{"compound": "rocksalt CrN", "space_group": "Fm-3m, No. 225", "lab value": "ordered moment = 2.4 μB (for Cr, in the orthorhombic phase below the Néel point, by neutron diffraction)", "method": "LDA (VWN)", "remark": "not the ground state", "density of states within about 0.2 eV of the Fermi energy [states/eV per atom]": 1.040, "mean Fermi velocity ⟨vF⟩ [10⁵ m/s]": 2.844, "electron spin polarization in an energy window around EF [%]": 35.17, "max. atomic spin moment ms [Bohr magnetons]": 1.371}
{"compound": "Ba2TiO4", "space_group": "P21/c", "system": "Ca substituting for Ba (8-fold site), 1 in 8", "method": "r2SCAN meta-GGA", "substitutional energy [eV]": 0.13}
{"compound": "KBaSb(110) slab", "space_group": "F-43m, No. 216", "system": "8.6 Å film", "method": "GGA-PBEsol", "CBM depth below vacuum [eV]": 2.40}
{"compound": "Rh₃NiZn₄", "space_group": "P4/mmm, No. 123", "method": "DFT-LDA", "density of states within about 0.4 eV of the Fermi energy [states/eV per atom]": 0.671}
{"compound": "U2Fe2Sn", "space_group": "P4/mbm", "system": "(100) surface, 10.8 Å film", "method": "HISS", "remark": "doubtful: it includes the strain energy of another functional's geometry", "surface energy per unit area [J/m2]": 1.65}
{"compound": "delafossite CuGaO₂", "space_group": "R-3m, No. 166", "system": "Mo atom occupying a Ga lattice site, 14.3% Mo", "method": "PBEsol+SOC", "net μ_spin per cell [Bohr magnetons]": 2.994, "max. atomic spin moment ms [Bohr magnetons]": 2.373, "maximum absolute m_orb over all atomic sites [Bohr magnetons]": 0.058}
{"compound": "Sc₆CN₂", "system": "(100)-oriented film, about 14 Å thick (on the ordered crystal's own axes), with Al for the outermost Sc", "method": "DFT-LDA", "E_vac − EF [eV]": 4.19}
{"compound": "Y₂PdGa", "space_group": "Fm-3m, No. 225", "method": "MACE-MPA-0 (machine-learned potential)", "E_f [eV/atom]": -0.73}
{"compound": "PdNiCu₄", "system": "(110)-oriented film, about 9 Å thick", "method": "HLE17", "density of states within about 0.2 eV of the Fermi energy [states/eV per atom]": 0.345}
{"compound": "PtHg", "system": "(110) film, about 8 Å thick", "method": "WC", "E_vac − EF [eV]": 4.88}
{"compound": "EuLaI₄", "space_group": "C2/c, No. 15", "system": "Te atom occupying an I lattice site (site 2 of 2), 1 in 16", "method": "GGA-PBEsol", "substitutional energy [eV]": -0.09}
{"compound": "Ba4Zn2As2BiSb", "space_group": "Pm", "method": "HSE06 hybrid DFT", "mean atomic volume [Å^3/atom]": 35.9}
{"compound": "AsSe₂", "space_group": "C2/m, No. 12", "system": "nanosheet, 1 layer", "method": "DFT-LDA", "CBM depth below vacuum [eV]": 4.17}
{"compound": "Ca₂Pd₃Bi", "space_group": "R-3m, No. 166", "method": "rev-vdW-DF2", "C33 [GPa]": 119.9, "C44 [GPa]": 20.55, "Poisson's ratio (Hill)": 0.342}
{"compound": "Ag₅ZnSb", "space_group": "P4/mmm, No. 123", "method": "DFT-LDA", "density of states within about 0.4 eV of the Fermi energy [states/eV per atom]": 0.350}
{"compound": "Mg₂Cd₂Se₃Te(11-20) slab", "space_group": "R3m, No. 160", "system": "8.7 Å film", "method": "GGA-PBEsol", "computed VBM–CBM gap [eV]": 1.76}